Calculated properties

4H-SiC (space group P63mc), Ag substituting for Si (site 1 of 2), 2.78% Ag
functional: HSE06
remark: doubtful: the moment doesn't fit the electron count, so bands are partly filled on this k-mesh
theoretical maximum gap around the Fermi energy: 1.431 eV
theoretical gap between the highest occupied and lowest unoccupied levels: 0.000 eV
M_tot per cell: 1.5 Bohr magnetons
largest local magnetic moment (spin contribution): 0.245 Bohr magnetons
observed: undoped SiC (4H, P63mc): band gap 3.2 eV (298 K)

ZnK2Si2O6 (space group C222_1, No. 20)
functional: RS-DDH
theoretical maximum gap around the Fermi energy: 7.850 eV
theoretical gap between the highest occupied and lowest unoccupied levels: 7.850 eV

PtZrS3Te (space group P3m1, No. 156), iron at the platinum position, 1 of 4 replaced
functional: CAM-B3LYP
remark: doubtful: the moment doesn't fit the electron count, so bands are partly filled on this k-mesh
theoretical maximum gap around the Fermi energy: 0.215 eV
theoretical gap between the highest occupied and lowest unoccupied levels: 0.000 eV
M_tot per cell: 2.5 Bohr magnetons
largest local magnetic moment (spin contribution): 2.837 Bohr magnetons

RuAg2Br6, neutral ruthenium vacancy defect in a sheet, cell size N_atoms = 36
functional: HSE12s
remark: doubtful
theoretical maximum gap around the Fermi energy: 0.746 eV
M_tot per cell: 2 Bohr magnetons

CsClF6 (space group R-3), neutral F interstitial, 24-atom cell
functional: HSE06
theoretical maximum gap around the Fermi energy: 3.721 eV
theoretical gap between the highest occupied and lowest unoccupied levels: 3.721 eV
M_tot per cell: 1 Bohr magnetons
largest local magnetic moment (spin contribution): 0.502 Bohr magnetons

HgCd7S7Se (space group Cm, No. 8), neutral cadmium vacancy defect (site 2 of 5), cell size N_atoms = 32
functional: HSE06
remark: doubtful: the moment doesn't fit the electron count, so bands are partly filled on this k-mesh
theoretical maximum gap around the Fermi energy: 1.422 eV
theoretical gap between the highest occupied and lowest unoccupied levels: 0.000 eV
M_tot per cell: 1 Bohr magnetons
largest local magnetic moment (spin contribution): 0.333 Bohr magnetons

Zn4Hg2S3Se3 (space group P1, No. 1), cadmium at the zinc position (site 2 of 4), 1 of 8 replaced
functional: N12
theoretical maximum gap around the Fermi energy: 0.569 eV
theoretical gap between the highest occupied and lowest unoccupied levels: 0.569 eV

Ba2GeSe4 (space group P21/m), Pb substituting for Ge, 1 in 4
functional: HSE06
theoretical maximum gap around the Fermi energy: 1.802 eV
theoretical gap between the highest occupied and lowest unoccupied levels: 1.802 eV

In2MnZr2S6 (space group C2/m), neutral Cu interstitial, 33-atom cell
functional: r2SCAN+rVV10
remark: not the ground state
theoretical maximum gap around the Fermi energy: 0.520 eV
theoretical gap between the highest occupied and lowest unoccupied levels: 0.000 eV

SnCs2Cl2At2 (space group I4/mmm, No. 139), fluorine at the chlorine position, 1 of 10 replaced
functional: r2SCAN-L
theoretical maximum gap around the Fermi energy: 1.833 eV
theoretical gap between the highest occupied and lowest unoccupied levels: 1.833 eV

tribarium silicate (Ba3SiO5) (space group I4/mcm, No. 140), germanium at the silicon position, 1 of 8 replaced
functional: LDA
theoretical maximum gap around the Fermi energy: 3.387 eV
theoretical gap between the highest occupied and lowest unoccupied levels: 3.387 eV

ZnGeO3 (space group Pnma), Cu substituting for Ge, 1 in 8
functional: HISS
theoretical maximum gap around the Fermi energy: 2.855 eV
theoretical gap between the highest occupied and lowest unoccupied levels: 1.776 eV
M_tot per cell: 1 Bohr magnetons
largest local magnetic moment (spin contribution): 0.547 Bohr magnetons

LTO NiLa2O4, barium at the lanthanum position, 12.5% Ba doping
functional: HSE06
remark: doubtful: the run may have ended in a false, metastable or unconverged electronic or spin state
theoretical maximum gap around the Fermi energy: 0.766 eV
theoretical gap between the highest occupied and lowest unoccupied levels: 0.000 eV
observed: undoped NiLa2O4 (Cmce): band gap 4.0 eV (charge-transfer gap from optical and X-ray absorption spectra)

Zn4SSeTe2 (space group I-4, No. 82), neutral tellurium vacancy defect (site 1 of 2), cell size N_atoms = 32
functional: HSE06
theoretical maximum gap around the Fermi energy: 2.363 eV
theoretical gap between the highest occupied and lowest unoccupied levels: 2.363 eV

Cu2BaGeSe4 (space group P3_121, No. 152)
functional: SCAN
theoretical maximum gap around the Fermi energy: 0.684 eV
theoretical gap between the highest occupied and lowest unoccupied levels: 0.684 eV
observed: band gap 1.88 eV (powder)

Ba4GaTaO8 (space group Cmmm)
functional: r²SCAN
theoretical maximum gap around the Fermi energy: 3.811 eV
theoretical gap between the highest occupied and lowest unoccupied levels: 3.811 eV